Ga1 Pt4 Y4 (C2/m) by HSE06 → density of states within about 0.2 eV of the Fermi level 0.432 states/eV per atom
Fe1 Ge2 Mn1 Zr1 (I-4m2), +3% (110) biaxial strain by r2SCAN → density of states within about 0.2 eV of the Fermi level 0.472 states/eV per atom, spin polarisation near the Fermi level 11.62 %, largest spin moment on one atom 3.155 μB
Ti3NbCu2 (P4/mmm) by WC → density of states within about 0.2 eV of the Fermi level 1.461 states/eV per atom
Nb2TaMo6 (C2/m), -4.5% uniaxial strain along [100], other dimensions held by r2SCAN → density of states within about 0.2 eV of the Fermi level 0.473 states/eV per atom, energy relative to the unstrained cell 44.03 meV/atom, uniaxial stress, positive in tension -19.89 GPa
La2 P1 (I4/mmm), -1.5% (001) biaxial strain by PBEsol → density of states within about 0.2 eV of the Fermi level 1.222 states/eV per atom, energy relative to the unstrained cell 4.959 meV/atom, mean in-plane stress, positive in tension -2.016 GPa
Zr8Ni (I4/mmm) by PBEsol → density of states within about 0.2 eV of the Fermi level 1.386 states/eV per atom
Si3Mo2C2N3 (R3m), at 16 GPa by r²SCAN+rVV10 → density of states within about 0.2 eV of the Fermi level 0.192 states/eV per atom
Ga4 Hf1 Zn2 Zr1 (I4/mmm) by LDA → density of states within about 0.2 eV of the Fermi level 0.279 states/eV per atom
Co1 Fe1 In1 Ti1 (F-43m) by WC → density of states within about 0.2 eV of the Fermi level 0.311 states/eV per atom, mean Fermi velocity 2.136 10⁵ m/s
Bi4 Hf5 (I4/m), -1.6% (001) biaxial strain by r²SCAN+rVV10 → density of states within about 0.2 eV of the Fermi level 1.079 states/eV per atom
Ba2ZnSn (Imm2) by HSE12s+SOC (remark: doubtful) → density of states within about 0.2 eV of the Fermi level 0.702 states/eV per atom
Pb2Cd2SeTe3 (I4/mmm), on the lattice of Sn2Cd2SeTe3 by HSE06 → density of states within about 0.2 eV of the Fermi level 0.139 states/eV per atom
Mo1 Si4 Ta2 Ti1 (Pmm2), +0.5% uniaxial deformation along [010] by TM → density of states within about 0.2 eV of the Fermi level 0.419 states/eV per atom
Pb3Ge2Sn (I-4m2) by HSE06 → density of states within about 0.2 eV of the Fermi level 0.182 states/eV per atom
Hf1 Pd1 (P4/nmm) by PBEsol → density of states within about 0.2 eV of the Fermi level 0.825 states/eV per atom, mean Fermi velocity 2.740 10⁵ m/s, shear modulus (Hill average) 55.60 GPa, Young's modulus (Hill average) 148.3 GPa, elastic constant C11 179.1 GPa, elastic constant C12 138.7 GPa
Ge1 Mn3 (Pm-3m) by mBEEF → density of states within about 0.2 eV of the Fermi level 0.859 states/eV per atom, mean Fermi velocity 1.571 10⁵ m/s, spin polarisation near the Fermi level -78.27 %, largest spin moment on one atom 2.371 μB [lab value: Ge1 Mn3 (P63/mmc): ordered moment 2.2 μB (for Mn, give or take 0.1, at 10 K, by polarised neutron diffraction, on a single crystal)]
Sn6Si3C (I-4m2), at 4 GPa by r2SCAN → density of states within about 0.2 eV of the Fermi level 0.175 states/eV per atom
MnP-type vanadium(II) sulfide, -0.8% uniaxial deformation along [100] by SCAN+rVV10 → density of states within about 0.2 eV of the Fermi level 0.853 states/eV per atom
1T-platinum(IV) selenide, +1.5% (0001) biaxial strain by r2SCAN → density of states within about 0.2 eV of the Fermi level 0.215 states/eV per atom, mean Fermi velocity 3.836 10⁵ m/s
In3 Ir3 Nb1 Ta2 (Amm2) by optB88-vdW → density of states within about 0.2 eV of the Fermi level 0.432 states/eV per atom
Co3 Cu1 (P-6m2) by PBEsol (remark: doubtful: the average over energy may be far from the value at the Fermi level itself, and can even change the other way) → density of states within about 0.2 eV of the Fermi level 0.986 states/eV per atom
Ca1 Ge1 La1 Sn1 (Amm2) by LDA → density of states within about 0.2 eV of the Fermi level 0.619 states/eV per atom, mean Fermi velocity 3.263 10⁵ m/s
YPt2Sn (P63/mmc) by WC → density of states within about 0.2 eV of the Fermi level 0.446 states/eV per atom
Cl1 N1 Re1 (P4/nmm) by PBEsol+SOC (remark: doubtful) → density of states within about 0.2 eV of the Fermi level 0.864 states/eV per atom, largest spin moment on one atom 0.046 μB